First-principles data

1. SbAs3Te6 in #8: HSEsol total magnetic moment per atom 0.00 Bohr magnetons per atom
2. wurtzite-stannite CZSiS, temperature: 300, bands: hse06, doping: 19: Boltzmann transport with scattering in proportion to the density of states (r2SCAN's bands fitted to HSE06's, with spin-orbit coupling) Seebeck coefficient α at 300 K for 10¹⁹ cm⁻³ electron doping with relaxation time τ ∝ 1/DOS -102 μV K⁻¹, thermopower at 300 K for 10¹⁹ cm⁻³ hole doping with a scattering rate proportional to the density of states 253 μV K⁻¹
3. Mg3Zr5 in #25: r²SCAN formation energy 0.04 eV atom⁻¹
4. NaLuTi2O6 in #31: r²SCAN total magnetic moment per atom 0.00 Bohr magnetons per atom
5. GaSn2Bi in #160: r2SCAN+rVV10 lowest optical phonon frequency ω_opt(Γ) 30 1/cm, ω_max(Γ) without LO-TO splitting 207 1/cm
6. Mn2Ga3 in #164: r²SCAN (remark: the magnetic order is undecided) site magnetic moment (max.) 3.38 μ_B, saturation magnetisation μ_0M_s 0.96 T, spin polarization ratio at the Fermi energy (absolute value) 33 %, energy gain of the FM state over the most stable alternative spin configuration 0.0 meV per magnetic atom
7. Ga7AlSb8 in #216: r²SCAN incompressibility 54 GPa
8. Li5PdZn in R3m: r²SCAN formation energy -0.21 eV atom⁻¹
9. ZnGeTeO6 in #149: the Bethe-Salpeter equation (on r2SCAN's bands) BSE binding energy of the lowest singlet exciton 0.283 eV, f_osc (first bright exciton, optimal polarization) 0.7 per nm³, total oscillator strength f_tot of the first bright exciton 0.233 per nm³, energy difference ΔE between the first non-dark singlet state and the lowest singlet state 0.000 meV, first bright exciton energy above S1 0.000 meV
10. triclinic nickel(II) metavanadate: Boltzmann equation in r2SCAN relative coherence contribution to the lattice thermal conductivity at 300 K (BTE, r2SCAN) 9.00 %, mean relative phonon linewidth at 300 K (r2SCAN) 1.6 %
11. CrUO4 in Pbcn: r²SCAN atomic volume 12.2 Å³/atom; vs experiment: volume 12.09 Å³/atom (diffraction)
12. BaZnF4 in Cmc21: HSE calculated electronic band gap 7.14 eV
13. Ni2MnGa in #139, double counting: fixed, kelvin: 600: r2SCAN+DMFT at 600 K with a fixed double counting S²σ (paramagnetic, DMFT, T = 600 K) 0.0 μW/(cm K²)
14. Ca3SnTe4 in #123: Boltzmann equation in r2SCAN relative coherence contribution to the lattice thermal conductivity at 300 K (BTE, r2SCAN) 8.11 %, max-to-min anisotropy ratio of the phonon thermal conductivity at 300 K from r²SCAN BTE calculations 2.05, lowest principal lattice thermal conductivity at 300 K from the phonon Boltzmann equation with r2SCAN force constants 1.29 W m⁻¹ K⁻¹, mean relative phonon linewidth at 300 K (r2SCAN) 4.0 %, average κL (r2SCAN, 300 K) 2.2 W m⁻¹ K⁻¹
15. V2GaC MAX phase: r²SCAN theoretical density 6.47 g/cm3, E_hull (compound itself excluded from the hull) -62 meV/atom, atomisation energy per atom 5.52 eV atom⁻¹, DOS at EF 0.58 per eV per atom; vs experiment: density 6.39 g/cm³ (theoretical density from lattice parameters)
16. Ho2AgO4 in #64, (111) slab: r²SCAN surface energy σ 1.27 J m⁻²